DFT results

Compound & Functional & V/N [Å3/atom] & measured \\
\hline
aktashite (Hg3Cu6As4S12) & r²SCAN & 20.5 & volume = 20.43 Å³/atom (diffraction) \\